Formula  Space group  Case  Method  Remark  Result  experiment
BaCaTi2O6  P4/mmm  at 8 GPa  DFT (PBEsol)  -  electron band mass 0.53 m₀  -
zinc-blende AlAs  -  at a pressure of 3 GPa  MS2  -  atomic volume 22.1 Å³ per atom  AlAs (F-43m) at ambient pressure: volume 22.67 Å³/atom (diffraction)
rutile CoF2  -  -  r2SCAN meta-GGA  -  ΔHf -2.25 eV/atom  formation enthalpy -671.5 kJ/mol (298.15 K)
Mo1 N1 Si1 W1  Pmm2  under uniaxial strain of +3% in the [010] direction  DFT (PBE)  -  lattice constant a 2.792 Å; b 3.078 Å; lattice constant c 6.111 Å; theoretical density 10.18 g/cm³; average nearest-neighbor distance ⟨dNN⟩ 2.285 Å; minimum first-shell distance around Mo 2.191 Å  -
Br1 P1 Si1  Ima2  under uniaxial strain of +3% in the [001] direction  HSE06@PBE  -  calculated smallest direct gap 1.901 eV  -
Ge1 O4 Ti1  P-421m  (001) biaxial strain, ε = -1.6%  PET-OMAD-S (machine-learned potential)  -  atomic volume 9.7 Å³ per atom  -
ordered Sn0.5Si0.5O2  F-43m  -  LAK  -  ΔHf -2.23 eV/atom  -
In3 Ni1  P4/mmm  -  MACE-MPA-0 (machine-learned potential)  without LO-TO splitting  ω_max(Γ) 134 1/cm  -